Computed values

SbTe2, sheet by PBEsol -> wavenumber of the lowest-lying optical phonon at the Brillouin zone centre (negative if imaginary) 90.88 1/cm
MoSe2 (molybdenum(IV) selenide), ultrathin sheet, +1% uniaxial strain along the shortest lattice vector by PBE -> wavenumber of the lowest-lying optical phonon at the Brillouin zone centre (negative if imaginary) 161.3 1/cm
8H-zinc(II) sulfide, -1.5% (0001) biaxial strain by PBEsol -> wavenumber of the lowest-lying optical phonon at the Brillouin zone centre (negative if imaginary) 27.86 1/cm, ⟨ε∞⟩ 6.054, long-wavelength index of refraction (isotropic average) 2.461, birefringence n∥ − n⊥ relative to the optic axis 0.035 [experimental value: unstrained ZnS (F-43m): refractive index = 2.364 (at 600 nm, minimum deviation in a prism); unstrained ZnS (wurtzite, P63mc): size of the birefringence = 0.004 (single crystal, at 1400 nm); unstrained ZnS (zincblende, F-43m): electronic permittivity = 5.35]
cubic YNbFe4 (F-43m) by PET-OMat-S (machine-learned potential) -> wavenumber of the lowest-lying optical phonon at the Brillouin zone centre (negative if imaginary) 125.2 1/cm
trigonal ordered In0.5Ga0.5P0.5As0.5 (P3m1), +1.5% axial strain in the [0001] direction by PBEsol -> wavenumber of the lowest-lying optical phonon at the Brillouin zone centre (negative if imaginary) 53.68 1/cm
rhombohedral ordered Sn0.25Si0.75 (R3m) by PBEsol -> wavenumber of the lowest-lying optical phonon at the Brillouin zone centre (negative if imaginary) 71.97 1/cm
rhombohedral ordered Hg0.5Zn0.5Se0.5Te0.5 (R3m), +2.4% (0001) biaxial strain by PBEsol+D3(BJ) -> wavenumber of the lowest-lying optical phonon at the Brillouin zone centre (negative if imaginary) 29.19 1/cm
B4 magnesium selenide by vdW-DF-cx -> wavenumber of the lowest-lying optical phonon at the Brillouin zone centre (negative if imaginary) 52.97 1/cm
monoclinic Ga6PAs2Sb3 (Pm) by PET-MAD-S 1.6 (machine-learned potential) -> wavenumber of the lowest-lying optical phonon at the Brillouin zone centre (negative if imaginary) 49.06 1/cm
orthorhombic ordered Hf0.5Zr0.5SnO4 (Pmmm) by MACE-MPA-0 (machine-learned potential) -> wavenumber of the lowest-lying optical phonon at the Brillouin zone centre (negative if imaginary) 60.53 1/cm
orthorhombic TaTiSi2 (Cmmm), +1.6% (010) biaxial strain by PET-OMAD-S (machine-learned potential) -> wavenumber of the lowest-lying optical phonon at the Brillouin zone centre (negative if imaginary) -48.78 1/cm
w-boron nitride (P63mc), -3% (10-10) biaxial strain by PET-OMAD-S (machine-learned potential) -> wavenumber of the lowest-lying optical phonon at the Brillouin zone centre (negative if imaginary) 438.3 1/cm